Calculated properties

Within vdW-DF-C09, Ir(001) (9.6 Å film) (remark: doubtful: it includes the strain energy of another functional's geometry) is found to have a surface formation energy of 3.94 J m⁻².
Al_Si (10-fold site) in CoNiSi₄ [R3̄m, rhombohedral] (1 in 16) was studied in PBE, where its density of states within about 0.4 eV of the Fermi energy equals 0.235 states/eV per atom.
N substituting for O (4-fold site) in LiBO2 [P21/c] (1 in 16) was studied in HSE06@PBE (remark: doubtful), where its calculated maximum bandgap in the neighbourhood of the Fermi energy equals 3.410 eV. Experiment gives undoped LiBO2 (P21/c) an optical gap of 7.56 eV (vacuum-UV transmission cutoff).
ordered ZnSe₀.₂Te₀.₈(100) [Imm2, orthorhombic] (8.5 Å film) was studied in PBE+D3, where its electron affinity χ equals 2.98 eV.
Within PET-OMAD-S (machine-learned potential), Al₇AsSb₆ [R3m, rhombohedral] is found to have an isotropic shear modulus μ (Hill approximation) of 29.47 GPa, an aggregate Young's modulus Y (VRH) of 74.48 GPa, a single-crystal elastic constant C11 of 97.30 GPa, a single-crystal elastic constant C12 of 32.32 GPa, a single-crystal elastic constant C13 of 27.70 GPa and a single-crystal elastic constant C33 of 103.1 GPa.
The (001) surface of ReSTe [F-43m] (5.1 Å film) was studied in PBE, where its electron work function equals 4.74 eV.
YIn₂N₃(001) [Immm, orthorhombic] (10.0 Å film) was studied in PBE, where its calculated E_gap equals 0.00 eV.
V_Al× in Ga₂AlSb₃ [P3m1, trigonal] (24-atom cell) was studied in r2SCAN, where its calculated maximum bandgap in the neighbourhood of the Fermi energy equals 0.387 eV and its calculated E_LUMO − E_HOMO equals 0.000 eV.
Within PBEsol, ZrMoP₂(112̄0) [P6̄m2, hexagonal] (9.9 Å film) is found to have a surface formation energy of 2.32 J m⁻².
Within PBE, Snᵢ× in ordered SnS₁.₂₅Se₀.₇₅ [Cm, monoclinic] (24-atom cell) is found to have a calculated E_LUMO − E_HOMO of 0.000 eV.
Within PET-OMat-S (machine-learned potential), PdNiGe₂ [Pmn2₁, orthorhombic] (remark: without LO-TO splitting) is found to have a maximum zone-center phonon frequency (no LO-TO splitting) of 254 cm⁻¹.
CuPt-type In₀.₅Ga₀.₅P(112̄0) (7.9 Å film) was studied in HSE06@PBE, where its valence band maximum below the vacuum level equals 5.36 eV.
ordered Mg₀.₄Cd₀.₆Te(112̄0) [R3m, rhombohedral] (4.6 Å film) was studied in PBEsol, where its calculated E_gap equals 2.30 eV. In the lab, Mg0.4Cd0.6Te (alloy, F-43m) shows a band gap of 2.35 eV (film, 5 K).
Within r2SCAN, V_Al× (11-fold site) in Hf₂Al₃ [Fdd2, orthorhombic] (30-atom cell, Hf-rich) is found to have an E_form of 1.74 eV.
A sheet of PtSe2 was studied in GLLB-SC, where its calculated E_gap equals 2.00 eV.
Within PBE, Pb_Pt (next to 3 Fe, 1 Mo and 4 Sn) in MoFePt₂Sn₂ [R3m, rhombohedral] (1 in 8) is found to have an a-axis length of 4.418 Å, a c-axis length of 22.18 Å, a mean distance between the dopant and its 8 nearest neighbours of 2.997 Å and a change in average atomic volume of 4.619 %.